First-principles data

Q: What does GFN1-xTB (tight binding) give for S₂Se₄W₃ (P3m1) (remark: doubtful: it relaxed to a cell whose proportions differ from the given one's by over 8%)?
A: The atomic volume is 19 A^3/atom.

Task: estimate the HSE result for tetragonal tungstia (P4/nmm) (remark: doubtful: two programs disagree under PBEsol).
Answer: mean nearest-neighbour (NN) spacing 1.816 Å, distance from tungsten to the closest atom in its first coordination shell 1.739 Å and maximum distance from W to its first-shell neighbors 2.218 Å

Q: What does HSE give for Cu₂IrNi (C2/m) (-2% biaxial strain in the (100) plane)?
A: The density of states within about 0.2 eV of the Fermi energy is 0.326 states/eV per atom, the average band velocity magnitude at E_F is 6.542 10⁵ m/s, the E_strain is 15.79 meV atom⁻¹ and the average in-plane stress (tensile positive) is -10.71 GPa.

Task: estimate the HISS result for Fe3CoPdNi (P3m1).
Answer: calculated VBM–CBM gap 0.0 eV

Q: What does rev-vdW-DF2 give for Re₃Te₈V (R3̄m)?
A: The formation energy per atom is 0.1 eV per atom.

Measurements on unstrained TiSe (Pnma) find a volume of 17.56 Å³/atom (diffraction).
Task: estimate the r²SCAN result for TiSe (Pnma) (+1.6% uniaxial strain along [001]).
Answer: atomic volume 18 A^3/atom

Q: What does WC give for As₃BiGa₅N (R3m)?
A: The density of states within about 0.2 eV of the Fermi energy is 0.094 states/eV per atom.

Q: What does HSE06+D3(BJ) give for C10H16N4O4 (P21/c) (at 3 GPa) (remark: without LO-TO splitting)?
A: The maximum zone-center phonon frequency (no LO-TO splitting) is 3292 cm⁻¹.

Q: What does AM05 give for AsPdSr (P6̄m2)?
A: The formation energy per atom is -1.0 eV per atom.

Experiment gives CoMn2Sn (F-43m) at ambient pressure a saturation moment per atom of 0.745 μB (polycrystal, 5 K, SQUID).
Task: estimate the GGA-PBEsol result for CoMn₂Sn (F4̄3m) (at 20 GPa).
Answer: total magnetic moment per atom 0.8 μ_B/atom

Task: estimate the LAK result for MoRh (P4/mmm) (-2.4% biaxial strain in the (001) plane).
Answer: density of states within about 0.2 eV of the Fermi energy 0.506 states/eV per atom and average band velocity magnitude at E_F 7.727 10⁵ m/s

Task: estimate the BLYP result for HfPdSb (P-62m).
Answer: density of states within about 0.2 eV of the Fermi energy 0.770 states/eV per atom

Task: estimate the vdW-DF3-opt2 result for Ag₃Hg (Pm3̄m).
Answer: atomic volume 18 A^3/atom

Task: estimate the SevenNet-l3i5 (machine-learned potential) result for Co₄Ni₃Pd₃ (P3m1) (-1% uniaxial strain along [11-20]).
Answer: atomic volume 12 A^3/atom

Task: estimate the MACE-MPA-0 (machine-learned potential) result for Cr₃Mn₂RuTa₂ (Pmmm).
Answer: atomic volume 14 A^3/atom

Q: What does rVV10 give for Br₂La₂Sn (R3̄m) (-1% biaxial strain in the (0001) plane) (remark: doubtful: the gap is so narrow that the bands may be crossed or inverted)?
A: The calculated smallest direct gap is 0.305 eV.

Q: What does PET-OMat-S (machine-learned potential) give for Ta7Nb (C2/m) (remark: without LO-TO splitting)?
A: The maximum zone-center phonon frequency (no LO-TO splitting) is 183 cm⁻¹.

Q: What does PBEsol+DMFT give for Fe₂MgMnN (P4/mmm) (+2% biaxial strain in the (001) plane, other dimensions held)?
A: The largest screened d-shell local moment in the paramagnetic phase is 2.194 Bohr magnetons and the largest unscreened (instantaneous) d-shell local moment is 2.754 Bohr magnetons.

Q: What does PBEsol+SOC give for Tb2O3 (P-3m1) (+2% biaxial strain in the (0001) plane)?
A: The density of states within about 0.2 eV of the Fermi energy is 2.590 states/eV per atom, the maximum spin magnetic moment on a single atom is 5.748 Bohr magnetons and the largest single-atom μ_orb (magnitude) is 1.668 Bohr magnetons.

Q: What does r²SCAN+rVV10 give for W4SeTe7 (Pm)?
A: The calculated VBM–CBM gap is 0.9 eV.

Q: What does r²SCAN give for Co₃FeNi (Pmm2) (remark: not the ground state; doubtful: it includes the strain energy of another functional's geometry)?
A: The formation energy per atom is 0.1 eV per atom.

Task: estimate the rVV10+SOC result for Cl₂F₂Ru (Cmmm) (remark: not the ground state).
Answer: CBM effective mass 2.27 m₀

Task: estimate the r²SCAN+rVV10 result for Mo₂SeTe₇W₂ (Cm).
Answer: atomic volume 25 A^3/atom

Task: estimate the PET-OMat-S (machine-learned potential) result for BaCuIn (C2/m).
Answer: formation energy per atom -0.2 eV per atom